Computed values

Compound, Space group, Case, Method, Remark, Result, experimental value
Ga2CS, I-42d, on the lattice of Al2CS, LDA, -, "calculated direct gap Eg,dir 1.560 eV", -
ScAsTe, P4/nmm, -, HSE06, -, incompressibility 77 GPa, -
Nb3SeS, Cmcm, -, r2SCAN+D3(BJ), -, volume per atom 18.5 Å³ per atom, -
rhombohedral bismuth ferrite, R3c, -, r2SCAN, doubtful, hole eff. mass (directional harmonic avg.) 1.573 m_0, -
Sn4CuMnSc2, Amm2, at the lattice parameters of Sc2MnCuGa4, LDA, -, electronic DOS in a window of about ±0.2 eV centered on the Fermi energy 0.451 states/eV per atom, -
CaPbSeO6, P312, -, SevenNet-l3i5 (machine-learned potential), -, incompressibility 89 GPa, -
potassium tetratitanate (K2Ti4O9), C2/m, pressurized to 4 GPa, PBEsol, -, hole eff. mass (directional harmonic avg.) 4.943 m_0, -
Sn3Pd2Au6Sb, Pmm2, -, vdW-DF-cx, doubtful: it includes the strain energy of another functional's geometry, formation enthalpy 0.14 eV/atom, -
Bi3NiRh4Sr2, P-4m2, at the lattice parameters of Sr2Rh4NiSb3, PBEsol, -, net spin moment 0.05 μB/atom, -
C6H4N2Se, P2_1/c, pressurized to 1.5 GPa, r2SCAN+rVV10, -, volume per atom 10.7 Å³ per atom, "C6H4N2Se (P21/c) at ambient pressure: volume = 12.63 Å³/atom (291 K, diffraction)"
VTiGe2, Pmm2, -, r2SCAN, -, a-axis lattice constant 2.922 angstrom; unit-cell parameter b 4.101 angstrom; c-axis lattice parameter 5.044 angstrom; density ρ 6.704 g/cc; avg. NN distance rNN 2.642 angstrom; shortest V nearest-neighbour distance 2.628 angstrom, -
α-zinc phosphide, P4_2/nmc, pressurized to 20 GPa, LDA, -, calculated E_gap 0.18 eV, "Zn3P2 (tetragonal, P42/nmc) at ambient pressure: band gap = 1.5 eV (direct)"
Al2Mn3PdZr2, P3m1, "(10-10) biaxial strain, ε = -0.8%", r2SCAN, -, calculated E_gap 0.00 eV, -
LaNaK2F6, P4/mbm, -, SCAN, doubtful: it includes the strain energy of another functional's geometry, total-energy difference E − E(ordered I4/m) 35.77 meV per atom, -
RuNb5, P4/mmm, "(001) biaxial strain, ε∥ = +2%, ε⊥ = 0", PBEsol, -, calculated E_gap 0.00 eV, -
Ru3Ni5, Cmmm, on the lattice of Fe3Ni5, PBEsol, -, electronic DOS in a window of about ±0.2 eV centered on the Fermi energy 1.409 states/eV per atom, -
C2N2Te3, Pnma, -, HSE06, -, calculated E_gap 2.27 eV, -
SnCdPb2Te4, Cmmm, -, AM05, doubtful: it includes the strain energy of another functional's geometry, formation enthalpy -0.30 eV/atom, -
Rh6Sc2B, Fm-3m, -, LDA, doubtful: it includes the strain energy of another functional's geometry, formation enthalpy -0.76 eV/atom, -
ZrNaPO5, C2/c, "(001) biaxial strain, ε∥ = +3.6%, ε⊥ = 0", HSE06, -, "calculated direct gap Eg,dir 5.829 eV; median optical excitation energy 11.53 eV", -
HfZrSi2As2, P4mm, on the lattice of HfZrGe2As2, r2SCAN, -, electronic DOS in a window of about ±0.2 eV centered on the Fermi energy 0.343 states/eV per atom, -
AuTa3, Cmmm, pressurized to 8 GPa, r2SCAN, -, a-axis lattice constant 3.450 angstrom; unit-cell parameter b 4.374 angstrom; c-axis lattice parameter 9.042 angstrom; density ρ 18.01 g/cc; avg. NN distance rNN 2.785 angstrom; average Au-site bond length (14 nearest neighbors) 2.994 angstrom, -
rock-salt tin selenide, -, "(111) biaxial strain, ε = +1.5%", WC, -, volume per atom 26.6 Å³ per atom, unstrained SnSe (Fm-3m): volume = 27.27 Å³/atom (diffraction)
C20H8O2, P2_1/c, -, rVV10, doubtful, average electron effective mass 4.09 m_0, -
SnAl4GeTe2, I-4, -, LMBJ, doubtful, hole eff. mass (directional harmonic avg.) 0.264 m_0, -
Cd3Ru2Y, P6/mmm, pressurized to 20 GPa, r2SCAN+D3(BJ), -, volume per atom 17.3 Å³ per atom, -
Au2Ni5Sb, I4/mmm, at the lattice parameters of Ni5Mn2Sb, PBEsol+SOC, -, electronic DOS in a window of about ±0.2 eV centered on the Fermi energy 0.713 states/eV per atom, -
Pb2In4RhLa2, I4/mmm, -, r2SCAN+rVV10, -, electronic DOS in a window of about ±0.2 eV centered on the Fermi energy 0.390 states/eV per atom, -
VFe, P4/nmm, -, r2SCAN-L, doubtful, net spin moment 0.71 μB/atom, VFe (Pm-3m): saturation moment per atom = 0.41 μB (saturation magnetisation)
Lu2Ge2Te7, C2/m, -, PBEsol, -, density ρ 6.102 g/cc; avg. NN distance rNN 2.687 angstrom; a-axis lattice constant 10.08 angstrom; unit-cell parameter b 11.47 angstrom; c-axis lattice parameter 6.625 angstrom; cell angle beta (conventional cell) 99.33 degrees, -
GaNiRuLi, F-43m, -, TM, -, formation enthalpy -0.16 eV/atom, -
GaIn7P5Sb3, R3m, -, PBEsol, without LO-TO splitting, ω_max(Γ) 338 cm⁻¹, -